{"compound": "fergusonite LaNbO₄", "system": "+2.25% shear, axes [100] and [010]", "method": "hybrid DFT (HSE06)", "theoretical minimum direct band gap [eV]": 5.523, "harmonic average of the effective mass of holes over crystal directions [m_0]": 1.716, "E_strain [meV atom⁻¹]": 0.603, "shearing stress [GPa]": 0.598, "experiment": "unstrained LaNbO4 (monoclinic fergusonite, C2/c): band gap 4.35 eV (powder, UV-vis diffuse reflectance)"}
{"compound": "CI3F", "space_group": "Pnma", "system": "at 6 GPa", "method": "HSE06+D3", "theoretical minimum direct band gap [eV]": 2.668}